With r2SCAN meta-GGA, we obtain for the (10-10) surface of PtSeTe (P-3m1) (10.2 Å film) a calculated band gap of 0.00 eV.

Calculations on a sheet of monoclinic ZrSn$_3$S$_8$ (P2/m) (1-layer) with HSE06@PBE yield a calculated band gap of 1.76 eV.

Calculations on In2As3Sc3N8 (Pm) with HSE06 hybrid DFT yield a calculated band gap of 1.36 eV.

Calculations on hexagonal diamond Si with HSE06@PBE yield a calculated band gap of 0.96 eV. Measurements on it find a band gap of 1.2 eV (4-layer polytype, optical transmission).